First-principles data

Calculations on K6CuBiO2 [Cmmm] with hybrid DFT (HSE06) yield a calculated energy band gap of 1.24 eV. With DFT (LDA), we obtain for NaLi2Ag [P4/mmm] a calculated energy band gap of 0.00 eV. In experiments on BeAl2O4 (Pnma), the band gap is 9.0 eV (single crystal, 300 K, estimate from VUV reflection and luminescence excitation spectra). With hybrid DFT (HSE06), we obtain for chrysoberyl (BeAl2O4) a calculated energy band gap of 8.34 eV. As measured, KCaF3 (Pnma) has a band gap of 10.86 eV. With r2SCAN+rVV10, we obtain for KCaF3 [Pnma] a calculated energy band gap of 7.65 eV.